Calculated properties

Calculations on K2CsPO4 (No. 121) (at 5 GPa) with PET-OMAD-S (machine-learned potential) yield an average volume per atom of 16.7 Å³/atom.
With LDA, we obtain for magnesium cadmium sulfide (Mg3CdS4) (No. 215) (-0.75% uniaxial strain along [001]) an average volume per atom of 22.8 Å³/atom.
Calculations on the Zr-Cu-Ga compound ZrCuGa2 (No. 129) with HSE06 yield an average volume per atom of 16.7 Å³/atom.
With r2SCAN+D4, we obtain for cubic BAs (F-43m) an average volume per atom of 13.5 Å³/atom. Experimentally, it has a volume of 13.63 Å³/atom (diffraction).